Simulation summary

- TaNbBi2 (Imm2): DFT-PBEsol (remark: without LO-TO splitting) top optical phonon 214 cm⁻¹
- HfZrTa2O8 (Pm): MACE-MPA-0 (machine-learned potential) (remark: without LO-TO splitting) top optical phonon 583 cm⁻¹
- InGaS2 (P63mc): PET-MAD-S 1.6+D3(BJ) (machine-learned potential) (remark: without LO-TO splitting) top optical phonon 329 cm⁻¹
- L12 Ni3Ge: DFT-PBE (remark: without LO-TO splitting) top optical phonon 279 cm⁻¹
- SnZnO2 (P4mm): vdW-DF-cx (remark: without LO-TO splitting) top optical phonon 512 cm⁻¹
- Pd2BC2 (I4/mmm): SevenNet-l3i5 (machine-learned potential) (remark: without LO-TO splitting) top optical phonon 1331 cm⁻¹
- Sc2PdO3S (P-6m2): PET-OMat-S (machine-learned potential) (remark: doubtful: it relaxed to a cell whose proportions differ from the given one's by over 8%; without LO-TO splitting) top optical phonon 508 cm⁻¹
- Zr2SbAs3S12 (Pm): PET-MAD-S 1.6 (machine-learned potential) (remark: without LO-TO splitting) top optical phonon 461 cm⁻¹
- W2SSe3 (Pmn21), -2.25% biaxial (001) strain at constant perpendicular cell length: PBE+D3(BJ) (remark: without LO-TO splitting) top optical phonon 401 cm⁻¹
- zinc-blende BAs, [110]–[001] shear strain: +3.38%: DFT-PBEsol (remark: without LO-TO splitting) top optical phonon 707 cm⁻¹ [measured: unstrained BAs (zinc blende, F-43m): highest zone-centre phonon = 698 cm⁻¹ (single crystal, 294 K, Raman spectroscopy)]
- In2GaAs2Sb (P-3m1), -2.4% biaxial (0001) strain at constant perpendicular cell length: DFT-r2SCAN (remark: without LO-TO splitting) top optical phonon 162 cm⁻¹
- Hg5Se4Te (I-4m2): DFT (LDA) (remark: without LO-TO splitting) top optical phonon 174 cm⁻¹